{"formula": "SrAlH4I", "sg": "P4/n", "xc": "PBEsol ΔSCF, scaled to measurement", "est. first 4f-to-5d transition energy of Ce(III) in absorption [eV]": 3.12}